DFT results

Within r2SCAN, TiV₂Cr (114) (Immm, orthorhombic) is found to have a workfunction of 4.01 eV.

BaCo₂Ge₂ (I4/mmm, tetragonal) was studied in r2SCAN, where its shear modulus G equals 36 GPa and its Young's modulus (Y) equals 90 GPa.

Within G0W0@r2SCAN, with spin-orbit coupling where it matters, averaged at 300 K, over all directions, Ba₃Hf₂O₇ (I4/mmm, tetragonal) is found to have an average effective mass of holes in one-shot GW of 2.87 m₀.

Within harmonic phonons (r2SCAN+U, with PBEsol+U's Born charges), BaMn2Si2O7 (C2/c) is found to have a minimum Γ-point optical phonon frequency using r2SCAN with a Hubbard U correction (imaginary modes negative) of 56 1/cm, an ω_max(Γ) (r2SCAN+U, no LO-TO splitting) of 1011 1/cm, a min ωph(q) over cell-doubling q (r2SCAN+U, < 0 if imaginary) of 33 1/cm, a largest imaginary phonon frequency (r2SCAN+U, reported as negative, 0 if none) of 0 1/cm, a highest r2SCAN+U phonon frequency of 1024 1/cm and an average vibrational frequency from r2SCAN with a Hubbard U correction of 412 1/cm.

Ti2MoCu (P4/mmm) was studied in r2SCAN, where its compression modulus equals 152 GPa.

W₃NiB₃ (Cmcm, orthorhombic) was studied in anisotropic Eliashberg theory in r2SCAN, where its superconducting transition temperature from anisotropic Eliashberg theory with the r2SCAN functional equals 0.0 K.

BaBi₂O₆ (P3̄1m, trigonal) was studied in HSE06, where its calculated minimum direct band gap equals 2.99 eV, its calculated energy gap including spin-orbit interaction equals 2.98 eV, its ρ_calc equals 6.94 g/cm3 and its decomposition energy (negative if stable) equals -11 meV per atom. In experiments on BaBi2O6 (P-31m), the optical gap is 2.6 eV (diffuse reflectance) and the optical gap is 1.93 eV (diffuse reflectance).

Within r2SCAN+DMFT at 600 K with no U on the anions, a fixed double counting and no 4f levels on trivalent Ce, Ce2Fe12P7 (P-6) is found to have a DMFT solar absorptance of a flat surface of 45.2 %, a DMFT-calculated reflectivity R at λ = 5000 nm of 74 % and an effective plasma frequency ωp from the DMFT optical spectral weight below 0.5 eV of 2.95 eV.

Within HSE06, PbGa₄O₈ (C2/m, monoclinic) is found to have a calculated bandgap of 3.05 eV.

Within HSE06, Zn₄SeS₃ (R3m, rhombohedral) is found to have a formation energy per atom of -0.94 eV atom⁻¹.

Within HSE06, Cu₂InGaSe₄ (I4̄, tetragonal) is found to have a calculated minimum direct band gap of 1.08 eV.

Within the bands' velocities (r2SCAN, with PBEsol's spin-orbit correction), Sc3Te2S2 (C2/m) is found to have an unscreened free-carrier plasma energy (r2SCAN meta-GGA, any SOC correction included) of 2.77 eV.

Within r2SCAN, Mn₆Rh₆Ga₃Ge (R3̄m, rhombohedral) is found to have a compression modulus of 159 GPa.

Pd₂Ge (I4/mmm, tetragonal) was studied in r2SCAN, where its total magnetic moment per atom equals 0.00 Bohr magnetons per atom.

Within PBEsol, NiPd₂Te₂ (Ibam, orthorhombic) is found to have a compression modulus of 115 GPa.

Within r2SCAN, MgGa₂GeN₄ (I4̄2m, tetragonal) is found to have a calculated bandgap of 2.57 eV.

Within the Bethe-Salpeter equation (on r2SCAN's bands), Ba₂S₃ (I4₁md, tetragonal) is found to have a S1 exciton binding energy (BSE) of 0.580 eV, an E(S1) − E(T1) of 488.3 meV and an energy difference ΔE between the first non-dark singlet state and the lowest singlet state of 0.000 meV.

Within r2SCAN, SiSe2 (I-42d) is found to have a cell volume per atom of 26.5 Å³/atom. Measurements on SiSe2 (Ibam) find a volume of 28.28 Å³/atom (diffraction).

Within r2SCAN, the (320) surface of BaZnGeSe4 (Ama2) (remark: perhaps lowered by a distortion) is found to have a surface energy γ of 0.43 J m⁻².

Ti₂SnO₆ (P3̄1m, trigonal) was studied in r2SCAN+rVV10, where its lowest zone-centre optical mode frequency equals 26 1/cm and its highest optical phonon frequency for q → 0 including the nonanalytic term equals 776 1/cm.

Within r2SCAN, zinc blende magnesium telluride is found to have a cell volume per atom of 33.8 Å³/atom. Experiment gives MgTe (P63mc) a volume of 33.00 Å³/atom (diffraction).

Within linear response in r2SCAN, BaLaPd2As2 (P-3m1) is found to have a λ of 0.27.

Sr₂CaBN₃ (P4/mmm, tetragonal) was studied in r2SCAN, where its ε_elec from r2SCAN equals 5.04.

ZnIn2Te4 (I-4) was studied in Boltzmann equation in r2SCAN+rVV10, where its fraction of the phonon thermal conductivity carried by interband tunneling at 300 K (r2SCAN BTE) equals 1.46 %, its highest-to-lowest directional ratio of lattice thermal conductivity κl at 300 K obtained by solving the BTE with r2SCAN force constants equals 1.07, its lowest principal lattice thermal conductivity at 300 K from the phonon Boltzmann equation with r2SCAN force constants equals 3.38 W/mK, its ⟨Γ/ω⟩ (phonon BTE, r2SCAN, 300 K) equals 1.00 %, its r2SCAN BTE lattice thermal conductivity at 300 K, averaged over x, y and z equals 3.53 W/mK and its r²SCAN+rVV10 κl,avg at T = 300 K and grain size d = 20 nm equals 1.1 W/mK. Measurements on it find a thermal conductivity of 2.1 W/(m K) (300 K).

Cu₂BeSnTe₄ (101) (I4̄, tetragonal) was studied in r2SCAN+rVV10, where its surface energy γ equals 0.55 J m⁻².

Within AMSET without the carriers' screening of phonons (r2SCAN's bands fitted to HSE06's, with spin-orbit coupling), Cu₂ZnSiTe₃S (Cm, monoclinic) is found to have a S (AMSET, ne = 10¹⁹ cm⁻³, T = 600 K) of -253 μV/K and a polar optical phonon scattering rate of electrons in the pure crystal at 600 K of 38.4 per ps.

Within Boltzmann equation in the hybrid HSE06, AlCrO3 (R-3) (temperature: 300) is found to have a HSE06 mean relative line width of the phonon modes at 300 K from the Peierls-Boltzmann equation of 0.65 % and a wave-like tunneling fraction of κL at 300 K from the Boltzmann transport equation with HSE06 of 0.97 %.

Sn₃Te₄ (R3̄m, rhombohedral) was studied in HSE06, where its formation energy per atom equals -0.22 eV atom⁻¹.

Within HSE06, Nb₂OsH₂ (I4/mmm, tetragonal) is found to have a highest Γ-point phonon frequency without LO–TO splitting (HSE06) of 1305 1/cm.

Hf₄CoPt (I422, tetragonal) was studied in r2SCAN, with independent particles, where its extinction coefficient k of the film at 365 nm equals 2.54 and its Re(ñ) of the film at 365 nm equals 2.13.

Sc3InS6 (R3) was studied in HSE06, where its calculated bandgap equals 2.40 eV.

SrMg₂N₂ (P3̄m1, trigonal) was studied in HSE06, where its κL along the highest-κL direction (BTE, HSE06, 300 K) equals 12.12 W/mK.